DFT results

| Formula | Symmetry | Case | Theory | Remark | Result | experiment |
|---|---|---|---|---|---|---|
| silver lanthanum double molybdate | I-4, #82 | - | r2SCAN | - | V/N 14 Å^3/atom | - |
| ZnCo$_{8}$Zr$_{3}$ | Cm, #8 | neutral Co$_{\mathrm{Zr}}$ (next to 12 Co and 4 Zr), supercell size: 36 atoms, reference: pure elements | r2SCAN+rVV10 | doubtful: it includes the strain energy of another functional's geometry | formation energy E$_{f}$ 0.7 eV | - |
| PdTi | - | film with its surfaces parallel to the (010) planes, slab thickness of about 11 Å, indexed in the ordered cell, Pd atoms nearest the surface replaced with Au | PBEsol | - | work function 4.7 eV | - |
| VCr3 | P4/mmm | neutral Cr vacancy (next to 8 Cr), 32-atom cell, Cr-rich | r2SCAN+rVV10 | - | formation energy E$_{f}$ 4.0 eV | - |
| Pt$_{2}$Hf$_{2}$S$_{3}$Se$_{5}$ | P3m1, #156 | neutral O$_{\mathrm{i}}$, supercell size: 48 atoms, reference: pure elements | MACE-MPA-0+D3(BJ) (machine-learned potential) | - | formation energy E$_{f}$ -1.9 eV | - |
| Mo$_{2}$Se$_{3}$Te | P-6m2, #187 | Cl$_{\mathrm{Te}}$, sublattice concentration 1/6 | MACE-MPA-0+D3(BJ) (machine-learned potential) | - | energy of substitution -0.6 eV | - |
| GaAl5As4Sb2 | P3m1 | neutral Sb vacancy (site 1 of 2), 48-atom cell | HISS | doubtful | net spin magnetic moment per cell 0.500 μB; maximum atom-resolved spin moment 0.071 μB | - |
| Mn$_{4}$MoTi | F-43m, #216 | Sc$_{\mathrm{Ti}}$, sublattice concentration 1/4 | PBEsol | - | energy of substitution 0.6 eV | - |
| Ti$_{6}$BP$_{2}$ | P-62m, #189 | (10-10)-oriented surface, slab thickness = 22.6 Å | r2SCAN | - | mean nearest-neighbor separation 2.450 Å; geometric slab thickness excluding atomic radii 21.23 Å; shortest interatomic distance d$_{min}$ 2.301 Å | - |
| Ti$_{4}$C$_{2}$SnPb | P2/m, #10 | - | LDA | - | ΔH$_{f}$ -0.7 eV/atom | - |
| Sn$_{8}$Se$_{5}$S$_{3}$ | P1, #1 | - | r2SCAN+rVV10 | - | electron band mass 0.21 mₑ | - |
| pyrite iridium(IV) oxide | - | P$_{\mathrm{O}}$, sublattice concentration 1/16 | HSE06 | - | D(E) averaged from about 0.4 eV below to about 0.4 eV above E$_{F}$ 0.397 states/eV per atom | - |
| RhTaZr$_{2}$ | P4/mmm, #123 | - | PET-OMAD-S (machine-learned potential) | - | V/N 18 Å^3/atom | - |
| Na2InBiI6 | R3 | - | HSE06 | - | computed maximum gap around the Fermi energy 2.208 eV; computed HOMO-LUMO energy gap ΔE$_{HL}$ 2.208 eV | - |
| Mn4CoNi15 | P4/mmm | Cu substituting for Mn (site 1 of 2), 25% Cu | r2SCAN | - | length of lattice vector a 3.524 Å; cell length c 17.66 Å; average nearest-neighbor distance at the 12-coordinate dopant site 2.485 Å; volumetric strain based on volume per atom -0.974 % | - |
| CuYSrS$_{3}$ | Cmcm, #63 | As$_{\mathrm{S}}$ (5-fold site), sublattice concentration 1/18 | r2SCAN+rVV10+SOC | doubtful: it includes the strain energy of another functional's geometry | energy of substitution 3.1 eV | - |
| AlCoIrV | F-43m, #216 | - | MS0 | - | net spin moment 0.5 μB/atom | - |
| Ga$_{2}$IrSc | - | film with its surfaces parallel to the (110) planes, slab thickness of about 8 Å, indexed in the ordered cell, Sc atoms nearest the surface replaced with Mg | HSE06 | - | computed VBM–CBM gap 0.0 eV | - |
| Ga$_{3}$NiRh$_{2}$Zr$_{3}$ | P-62m, #189 | (10-10)-oriented surface, slab thickness = 12.3 Å | BEEF-vdW | - | work function 4.0 eV | - |
| potassium chloroaurate | P2$_{1}$/c, #14 | (001)-oriented surface, slab thickness = 12.0 Å | HSE03 | - | computed E$_{g}$^dir 2.565 eV | - |
| Cu$_{5}$Ni | C2/m, #12 | (100)-oriented surface, slab thickness = 15.0 Å | r2SCAN | - | surface energy per unit area 1.8 J m-2 | - |
| cubic perovskite MoBaO$_{3}$ | Pm-3m, #221 | K$_{\mathrm{Ba}}$, sublattice concentration 1/8 | HSE06 | doubtful: it includes the strain energy of another functional's geometry | energy of substitution 1.7 eV | - |
| Ni$_{5}$Co$_{7}$ | Pmm2, #25 | neutral Va$_{\mathrm{Co}}$ (site 5 of 5), 36-atom host supercell | r2SCAN | - | D(E) averaged from about 0.4 eV below to about 0.4 eV above E$_{F}$ 0.972 states/eV per atom; spin polarisation near the Fermi level -73.45 %; net spin magnetic moment per cell 47.51 μB; maximum atom-resolved spin moment 2.014 μB | - |
| scheelite-type CaMoO4 | I41/a | K substituting for Mo, 1 in 8 | DD-RSH-CAM | doubtful | computed maximum gap around the Fermi energy 4.128 eV | undoped CaMoO4 (I41/a): band gap 4.76 eV (single crystal, optical absorption edge) |